When Rb2Pd3Se4 (Fmmm) is calculated with HISS, the volume is 27.8 Å³/atom. We ran r2SCAN+rVV10+SOC on trigonal WMo2Se2Te4 (P3m1, no. 156) (+2% biaxial strain in the (0001) plane) and found that its volume is 25.4 Å³/atom. We ran LDA on trigonal Zr4Si2CN (P-3m1, no. 164) (-1.5% biaxial strain in the (0001) plane) and found that its volume is 14.9 Å³/atom. We ran r2SCAN+D3(BJ) on β-SeO2 (Pmc21) and found that its volume is 14.2 Å³/atom. In experiments on SeO2 (P42/mbc), the volume is 14.65 Å³/atom (173 K, diffraction). We ran GFN1-xTB (tight binding) on CuPt-ordered InAlP2 (R3m) (+2% uniaxial strain along [0001]) and found that its volume is 24.0 Å³/atom. We ran r2SCAN+D3(BJ) on monoclinic Br (bromine) (P21/c, no. 14) and found that its volume is 32.0 Å³/atom. Measurements on Br (Cmce) find a volume of 32.25 Å³/atom (80 K, diffraction). When orthorhombic MoP2 (molybdenum diphosphide) (Cmc21, no. 36) (-1% uniaxial strain along [100]) is calculated with PET-OMat-S (machine-learned potential), the volume is 14.7 Å³/atom. When tetragonal CaNi2SiAs (I4mm, no. 107) is calculated with LDA, the volume is 14.9 Å³/atom. When layered LiCoO2 (R-3m) is calculated with PBEsol, the volume is 7.9 Å³/atom. Measurements on it find a volume of 8.06 Å³/atom (diffraction). When monoclinic Ba3HfTi2P6 (C2/m, no. 12) is calculated with r2SCAN+D3(BJ)+SOC, the volume is 23.0 Å³/atom. When monoclinic Na2ThSnS4 (P2/m, no. 10) is calculated with r2SCAN+SOC, the volume is 24.6 Å³/atom. When monoclinic ordered Ga0.75Al0.25N (Cm, no. 8) is calculated with MACE-MPA-0 (machine-learned potential), the volume is 12.2 Å³/atom.